Simulation summary

We ran r2SCAN meta-GGA on ZrCuGe2 (P4/nmm) and found that its formation energy is -0.5 eV per atom. When FeS<sub>2</sub>Tl (No. 12) is calculated with DFT-LDA (remark: not the ground state; doubtful), the theoretical band gap is 0.0 eV. We ran PET-OMat-S (machine-learned potential) on GeMg<sub>2</sub>Sb<sub>4</sub>Si (No. 82) and found that its formation energy is 0.0 eV per atom. When AgCuZnSiTe3Se (P1) is calculated with DFT (PBEsol), the theoretical band gap is 0.4 eV. We ran MACE-MPA-0 (machine-learned potential) on NbGa (Cmcm) and found that its volume is 16 Å³ per atom. When Bi<sub>4</sub>Pd<sub>3</sub>PtSc<sub>4</sub> (No. 215) is calculated with r2SCAN meta-GGA, the volume is 23 Å³ per atom. When RhW<sub>3</sub> (No. 221) (with the lattice vectors of W<sub>3</sub>Ag) is calculated with DFT-LDA, the theoretical band gap is 0.0 eV. When Mg<sub>2</sub>N<sub>3</sub>Ta (No. 12) is calculated with optB86b-vdW (remark: doubtful: it includes the strain energy of another functional's geometry), the formation energy is -1.3 eV per atom. When CoPdZr<sub>4</sub> (No. 123) is calculated with HSE06 hybrid DFT (remark: doubtful), the volume is 20 Å³ per atom. When GeNb<sub>4</sub>S<sub>4</sub>Si<sub>3</sub> (No. 121) is calculated with r2SCAN+rVV10 (remark: doubtful: it includes the strain energy of another functional's geometry), the formation energy is -0.8 eV per atom. When CsSnFBr2 (P21/m) is calculated with PET-MAD-S 1.6+D3(BJ) (machine-learned potential), the formation energy is -2.0 eV per atom. We ran LAK on MoPt4 (I4/m) and found that its density of states within about 0.4 eV of the Fermi level is 0.888 states/eV per atom. We ran optB86b-vdW on CuGeLaY (No. 38) and found that its volume is 24 Å³ per atom. When AlPd<sub>2</sub>Ta (No. 65) is calculated with DFT-LDA, the density of states within about 0.4 eV of the Fermi level is 0.599 states/eV per atom. As measured, AgAlS2 (I-42d) has a band gap of 3.19 eV (the energy of the direct band-edge exciton, at 300 K, by thermoreflectance spectroscopy, on a single crystal). We ran r2SCANh on chalcopyrite AgAlS2 (I-42d) and found that its theoretical smallest direct gap is 3.188 eV. When Ga<sub>4</sub>Se<sub>3</sub>Te<sub>3</sub> (No. 1) (6 GPa) is calculated with r2SCAN meta-GGA, the lattice constant a is 6.670 Å, the lattice constant b is 6.749 Å, the lattice constant c is 6.776 Å, the density is 5.945 g/cm³, the mean distance to the nearest neighbour is 2.412 Å and the shortest distance from Ga to its first shell of neighbours is 2.317 Å.